{"compound": "Y5Sc3As2P6", "space_group": "R-3m", "method": "r2SCAN meta-GGA", "mass per unit volume [g cm⁻³]": 4.346, "mean nearest-neighbor separation [angstrom]": 2.769, "lattice constant a [angstrom]": 7.910, "cell length c [angstrom]": 19.35, "mean As–neighbor distance (6 nearest neighbors) [angstrom]": 2.797, "mean P–neighbor distance (6 nearest neighbors) [angstrom]": 2.796}
{"compound": "LaCsTe2", "space_group": "R3m, No. 160", "system": "Bi_Te (site 1 of 2), on 1 of 14 sublattice sites", "method": "HSE06 hybrid DFT", "theoretical widest band gap in the vicinity of the Fermi level [eV]": 1.237, "net spin magnetization integrated over the cell [Bohr magnetons]": 1, "highest spin moment of any atom [Bohr magnetons]": 0.339}
{"compound": "Sr2PdAg", "system": "(110) film, about 13 Å thick, with Li for the outermost Ag", "method": "DFT-LDA", "work function φ [eV]": 1.70}
{"compound": "ordered Sn0.25Si0.75O2", "space_group": "C2, No. 5", "system": "neutral Vac_O (site 3 of 4), vs. pure elements, 24 atoms/cell", "method": "r2SCAN meta-GGA", "formation energy [eV]": 3.82}
{"compound": "AlAgZr2 (100) surface", "space_group": "I4/mmm, No. 139", "system": "4.3 Å slab", "method": "r2SCAN meta-GGA", "density of states within about 0.2 eV of the Fermi energy [states/eV per atom]": 1.690}
{"compound": "Rh2CoAl", "space_group": "Fm-3m", "system": "(110) surface, 8.3 Å film", "method": "rMS-RPBEl", "work function φ [eV]": 4.65}
{"compound": "Sr7H12Br2", "space_group": "P-6", "system": "Te substituting for Br (23-fold site), 1 in 4", "method": "r²SCAN+rVV10", "net spin magnetization integrated over the cell [Bohr magnetons]": 1, "highest spin moment of any atom [Bohr magnetons]": 0.429}
{"compound": "La6Ir2PtNi", "space_group": "R3", "system": "neutral H interstitial, 30-atom cell", "method": "r2SCAN meta-GGA", "greatest distance moved by any host atom [angstrom]": 0.121}
{"compound": "AlPSiS", "system": "two-dimensional crystal", "method": "HSE06 hybrid DFT", "theoretical widest band gap in the vicinity of the Fermi level [eV]": 2.647, "theoretical E_LUMO − E_HOMO [eV]": 2.647}
{"compound": "InSc4S2", "space_group": "Cmcm, No. 63", "system": "neutral Vac_S, supercell size: 28 atoms", "method": "r2SCAN meta-GGA", "mean outward NN displacement Δr around the defect [angstrom]": -0.059, "greatest distance moved by any host atom [angstrom]": 0.150}
{"compound": "ordered In0.5Ga0.5S0.5Se0.5 (100) surface", "space_group": "P2/m, No. 10", "system": "14.2 Å slab", "method": "HSE06 hybrid DFT", "theoretical electronic band gap [eV]": 0.00}
{"compound": "Nb2Co7", "system": "(001) film, about 12 Å thick, with Cu for the outermost Co", "method": "HSE12s", "remark": "doubtful", "work function φ [eV]": 4.62}
{"compound": "InPt9Ta2", "space_group": "P4/mmm, No. 123", "system": "neutral Ta_Pt (site 4 of 4), vs. pure elements, 24 atoms/cell", "method": "optB88-vdW", "remark": "doubtful: it includes the strain energy of another functional's geometry", "formation energy [eV]": 0.50}
{"compound": "GaAlSSe2", "space_group": "Cc", "method": "DFT (PBEsol)", "cell volume per atom [Å³/atom]": 23.5}
{"compound": "AgCd2AlS4", "space_group": "I-42m", "system": "Hg substituting for Al, 1 in 4", "method": "r²SCAN+D3(BJ)-ATM", "remark": "doubtful: the moment doesn't fit the electron count, so bands are partly filled on this k-mesh", "net spin magnetization integrated over the cell [Bohr magnetons]": 0.717, "highest spin moment of any atom [Bohr magnetons]": 0.083}
{"compound": "scheelite-type CaMoO4", "space_group": "I41/a", "method": "HSE06 hybrid DFT", "cell volume per atom [Å³/atom]": 13.2, "lab value": "volume 12.98 Å³/atom (diffraction)"}
{"compound": "ordered PbS0.5Te0.5", "space_group": "R3m, No. 160", "system": "Cu_Pb (7-fold site), on 1 of 14 sublattice sites", "method": "HSE06 hybrid DFT", "theoretical widest band gap in the vicinity of the Fermi level [eV]": 1.549, "theoretical E_LUMO − E_HOMO [eV]": 0.000}
{"compound": "ScAuSnS2Se", "space_group": "Cmcm", "system": "(010) surface, 14.0 Å film", "method": "PET-MAD-S 1.6 (machine-learned potential)", "surface energy σ [J/m²]": 0.24}
{"compound": "Al2InNiIr2Ti3", "space_group": "Amm2, No. 38", "method": "DFT (PBEsol)", "formation energy [eV atom⁻¹]": -0.70}
{"compound": "Hf4C2SbAs", "space_group": "P-6m2, No. 187", "system": "Ti_Hf (site 1 of 2), on 1 of 16 sublattice sites", "method": "rev-vdW-DF2", "density of states within about 0.4 eV of the Fermi energy [states/eV per atom]": 0.437}
{"compound": "Ti2VS4Te2", "space_group": "C2/m", "method": "r²SCAN+D3(BJ)", "mass per unit volume [g cm⁻³]": 4.540, "mean nearest-neighbor separation [angstrom]": 2.434, "lattice constant a [angstrom]": 19.03, "b-axis lattice constant [angstrom]": 3.481, "cell length c [angstrom]": 5.864, "angle between the a and c axes of the conventional cell [deg]": 93.56}
{"compound": "SnGeSi2O8", "space_group": "P2/m", "system": "neutral O vacancy (next to 2 Si), 48-atom cell, from the pure elements", "method": "N12", "remark": "doubtful: it includes the strain energy of another functional's geometry", "formation energy [eV]": 4.04}
{"compound": "AlPd3Cu3La2", "space_group": "P1, No. 1", "method": "PET-OMat-S (machine-learned potential)", "cell volume per atom [Å³/atom]": 18.5}
{"compound": "Ba2CuSi2O7", "space_group": "P-421m", "method": "HSE06 hybrid DFT", "incompressibility [GPa]": 92}